According to r2SCAN meta-GGA, the titanium bismuth oxide TiBiO₃ (Pm3̄m) has a unit-cell parameter a of 3.938 Å, a crystallographic density Dx of 8.287 g/cc and an average nearest-neighbor distance ⟨dNN⟩ of 2.132 Å.

At the HSE06 hybrid DFT level, the lanthanum scandium aluminum sulfide La₂ScAlS₆ (P4/mmm) shows a theoretical smallest direct gap of 2.060 eV.

At the DFT (PBE) level, intermetallic NbMo₂ (I4/mmm) shows a direction-averaged ρλ of 8.306 10⁻¹⁶ Ω m², a ρλ perpendicular to the c-axis of 7.902 10⁻¹⁶ Ω m², a ρλ product along [001] of 9.252 10⁻¹⁶ Ω m², a Poisson's ratio from the Hill-averaged bulk and shear moduli of 0.314, an aggregate compressional wave velocity VP of 6.144 km s⁻¹ and a polycrystalline shear wave velocity of 3.200 km s⁻¹.

At the DFT-LDA level, diamond cubic tin shows a density of states N(E) averaged over approximately EF ± 0.2 eV of 0.029 states/eV per atom, a Hill shear modulus of 27.71 GPa, an aggregate Young's modulus Y (VRH) of 69.15 GPa, an elastic stiffness coefficient c11 of 72.22 GPa, an elastic stiffness coefficient c12 of 32.37 GPa and an elastic stiffness coefficient c44 of 34.57 GPa. In experiments on it, the C11 is 69.1 GPa (α (diamond cubic)), the C12 is 29 GPa (diamond) and the C44 is 36.2 GPa (inelastic neutron scattering). In experiments on Sn (I41/amd), the shear modulus is 18 GPa. In experiments on Sn (β, I41/amd), the Young's modulus is 49.9 GPa (293 K).

According to DFT (PBE), Cd₂ZnSeTe₂ (P3m1) has a bulk elastic modulus of 42 GPa.

At the DFT (PBE) level, Lu3NTe3 (P-62m) shows a lowest Γ-point phonon frequency excluding acoustic modes (imaginary reported as negative) of 45.87 1/cm.

At the r2SCAN meta-GGA level, cesium hexafluorosilicate (Fm3̄m) shows an E_form of -3.43 eV/atom. Experimentally, it has a formation enthalpy of -2801 kJ/mol (298 K).

According to DFT (PBE), a nanosheet of Ca₂FeO₃Cl (+2% in-plane biaxial strain) has a magnetic moment of 0.61 μB/atom.

According to DFT (PBEsol), VWCN (P3m1) has an E_form of -0.69 eV/atom.

According to DFT (PBEsol), Al₈BC₅ (R3̄m) has a cell volume per atom of 11.8 Å³ per atom.

At the SCAN level, TiSnS2Se2 (Cm) (remark: doubtful: it includes the strain energy of another functional's geometry) shows an E_form of -0.83 eV/atom.

According to LDA (VWN), PbGeSe3 (R3m) has a density of states N(E) averaged over approximately EF ± 0.2 eV of 0.464 states/eV per atom.

At the DFT (PBE) level, Nb₄CN₃ (Cmmm) (at the lattice parameters of Hf₄CN₃) shows a theoretical band gap Eg of 0.00 eV.

At the rev-vdW-DF2 level, SbB₂N₃ (P6₃/mcm) (remark: without LO-TO splitting) shows a top zone-centre optical mode of 1150 1/cm.

According to vdW-DF2, silicon carbide (P6₃/mmc) (at p = 2 GPa) has a theoretical smallest direct gap of 0.955 eV. Experimentally, SiC (3C, F-43m) at ambient pressure has a smallest direct gap of 6.0 eV (298 K).

According to RPBE, Pb2FeNbO6 (Pmm2) (spins ferromagnetic) has a largest local magnetic moment (spin contribution) of 3.620 Bohr magnetons. When PbFe0.5Nb0.5O3 (alloy, rhombohedral perovskite, R3) is measured, the ordered moment is 2.55 μB (polycrystal, for Fe, 4.2 K, neutron diffraction).

At the GW (G0W0 from PBE) level, β-cristobalite silica (I4̄2d) shows a theoretical band gap Eg of 8.74 eV. Experiment gives SiO2 (phase not stated) a band gap of 9.0 eV (indirect).

At the r2SCAN meta-GGA level, the strontium aluminum germanide SrAlGe (P6̄m2) shows a cell volume per atom of 25.5 Å³ per atom.

At the r2SCAN meta-GGA level, cupric oxide (P4₂/mmc) ((001)-plane biaxial strain: +0.5%) shows a density of states N(E) averaged over approximately EF ± 0.2 eV of 0.541 states/eV per atom and an avg. Fermi velocity vF of 3.037 10⁵ m/s.

At the DFT (PBEsol) level, the potassium scandium titanium oxide KScTi₂O₆ (Amm2) shows a cell volume per atom of 11.7 Å³ per atom.

According to SevenNet-0 (machine-learned potential), ordered Hf₀.₅Ti₀.₅Se₂ (Pc) (remark: without LO-TO splitting) has a top zone-centre optical mode of 230 1/cm.

At the DFT-LDA level, CuInF₂Cl₂ (P4mm) (remark: doubtful) shows a lowest Γ-point phonon frequency excluding acoustic modes (imaginary reported as negative) of 29.63 1/cm.

At the DFT (PBEsol) level, the niobium molybdenum nitride NbMoN₂ (Pnnm) shows a cell volume per atom of 10.3 Å³ per atom.

According to DFT (PBEsol), the calcium zirconium cadmium antimonide CaZrCd₄Sb₄ (P2/m) has a unit-cell parameter a of 6.999 Å, a unit-cell edge length b of 5.056 Å, a cell length c of 7.451 Å, a crystallographic density Dx of 6.727 g/cc, an average nearest-neighbor distance ⟨dNN⟩ of 2.919 Å and a ∠(a, c) of the conventional cell of 91.27 deg.